Calculated properties

According to DFT (r2SCAN), a chemically disordered alloy of ZnxCu1−xWO4 (x = 0.625) [P2/c] has a mean atomic volume of 11.0 Å³ per atom.
According to r2SCAN+rVV10, a random alloy of HgTe0.257S0.743 [F-43m] has a mean atomic volume of 27.6 Å³ per atom.
At the DFT (r2SCAN) level, a random alloy of LaCu0.625Al0.375O3 [R-3c] (remark: The cell didn't keep the structure that is given, since the atoms of one kind of site moved 0.09 Å together, so its values are those of a distorted form) shows a mean atomic volume of 11.3 Å³ per atom.
At the DFT (r2SCAN) level, tetragonal calcium nickel phosphide CaNi2P2 [I4/mmm] shows a mean atomic volume of 14.1 Å³ per atom.
According to r2SCAN+rVV10, rhombohedral Cu2TeCl6 [R-3] has a mean atomic volume of 23.5 Å³ per atom.
At the r2SCAN+rVV10 level, monoclinic SnTeSe4 [P2/m] shows a mean atomic volume of 27.3 Å³ per atom.
At the DFT (r2SCAN) level, orthorhombic strontium zirconate (SrZrO3) [Cmcm] shows a mean atomic volume of 13.9 Å³ per atom. Experimentally, SrZrO3 (Pnma) has a volume of 13.79 Å³/atom (diffraction).
According to DFT (r2SCAN), tetragonal titanium tin oxide TiSn2O4 [P42/mbc] has a mean atomic volume of 15.4 Å³ per atom.
At the r2SCAN+rVV10 level, monoclinic Cu2Sb2Se5 [C2/m] shows a mean atomic volume of 24.5 Å³ per atom.
According to DFT (r2SCAN), a chemically disordered alloy of ZrxGe1−xO2 (x = 0.925) [P21/c] has a mean atomic volume of 11.7 Å³ per atom.
At the DFT (r2SCAN) level, orthorhombic molybdenum ruthenium phosphide MoRuP [Pnma] shows a mean atomic volume of 13.5 Å³ per atom.
At the DFT (r2SCAN) level, tetragonal tristrontium silicate (Sr3SiO5) [P4/ncc] shows a mean atomic volume of 14.5 Å³ per atom. When Sr3SiO5 (P4/ncc) is measured, the volume is 14.45 Å³/atom (diffraction).
At the DFT (r2SCAN) level, a chemically disordered alloy of Si1−xGex (x = 0.755) [Fd-3m] shows a mean atomic volume of 22.1 Å³ per atom.
At the DFT (r2SCAN) level, a chemically disordered alloy of AgAl(S1−xSex)2 (x = 0.75) [I-42d] shows a mean atomic volume of 23.7 Å³ per atom.
According to DFT (r2SCAN), a chemically disordered alloy of La2Sn1.8Zr0.2O7 [Fd-3m] has a mean atomic volume of 14.1 Å³ per atom.
According to DFT (r2SCAN), monoclinic bismuth vanadium oxide Bi4V2O11 [Cm] has a mean atomic volume of 14.2 Å³ per atom.